Calculated properties

Crystal  Symmetry  Case  Functional  Result  observed
Ru3Sb  Pmmn  -  GGA-PBE  elastic Debye temperature 329.1 K  -
InGa2Al2P5  Imm2  under biaxial strain of -3.6% in the (010) plane, other dimensions fixed  revTPSS  computed band gap 1.0 eV  -
Hf2ZrSe4Te2  P3m1  -  r2SCAN+D3(BJ)  volume 27 Å³ per atom  -
Mo2As3  C2/m  -  GGA-PBEsol  volume 17 Å³ per atom  -
ZrNbC2  P4/mmm  -  PET-MAD-S 1.6 (machine-learned potential)  volume 12 Å³ per atom  -
CoPdSbAs  Pmm2  -  PET-OMAD-S (machine-learned potential)  volume 17 Å³ per atom  -
tetragonal lanthanum oxyfluoride  P4/nmm  uniaxial [110] strain of -3.6%, laterally clamped  GGA-PBEsol  lowest optical phonon at the zone centre (negative if imaginary) 127.0 cm⁻¹; mean electronic relative permittivity 3.686; long-wavelength refractive index (mean over directions) 1.920  -
Y3TiO6  Cm  -  GGA-PBE  formation energy -3.3 eV per atom  -
CdHg2Te3  C2  +0.75% uniaxial strain parallel to [100]  GGA-PBEsol  mean electron effective mass 0.38 electron masses  -
MoReSe3Te  P3m1  at a pressure of 6 GPa  rev-vdW-DF2  volume 20 Å³ per atom  -
zinc germanium nitride  R3m  -  PET-MAD-S 1.6 (machine-learned potential)  shear modulus (Hill average) 88.45 GPa; Young's modulus (Hill average) 224.0 GPa; elastic constant C11 304.1 GPa; elastic constant C12 108.0 GPa; elastic constant C13 71.25 GPa; elastic constant C33 327.1 GPa  -
CoFe  Amm2  -  GGA-PBEsol  volume 11 Å³ per atom  CoFe (Pm-3m): volume 11.66 Å³/atom (diffraction)
HfTa5C6  P-3m1  -  WC  density of states within about 0.4 eV of the Fermi level 0.294 states/eV per atom  -
V12AlSn3  Pmmm  (100)-plane biaxial strain: +0.75%  r²SCAN  computed band gap 0.0 eV  -
4H-ZnS  P63mc  -3% biaxial strain in the (0001) plane  revPBE+D3(BJ)  volume 18 Å³ per atom  unstrained ZnS (4-layer polytype, P63mc): volume 19.81 Å³/atom (diffraction)
LaWSb3  Pbcm  -  SevenNet-l3i5 (machine-learned potential)  shear modulus (Hill average) 25.64 GPa; Young's modulus (Hill average) 68.24 GPa  -
Al3NAs2  I-4m2  -  PW91  bulk modulus 87 GPa  -
Sc3V3Bi2  Amm2  -  PET-OMat-S (machine-learned potential)  volume 20 Å³ per atom  -
Sn3Si  R3m  -  GFN1-xTB (tight binding)  volume 31 Å³ per atom  -
LiLaHfTiO6  F-43m  -  r²SCAN  volume 12 Å³ per atom  -
Ti4NbC2N3  R3m  -  GGA-PBEsol  formation energy -1.4 eV per atom  -
Zr3CN  R-3  -  SCAN  density of states within about 0.2 eV of the Fermi level 0.698 states/eV per atom  -
TaCo4Ni3Si4  Pm  -  r²SCAN  density of states within about 0.4 eV of the Fermi level 0.693 states/eV per atom  -
TaNbO5  P2/m  -  HSE06@PBE  computed smallest direct gap 3.819 eV  -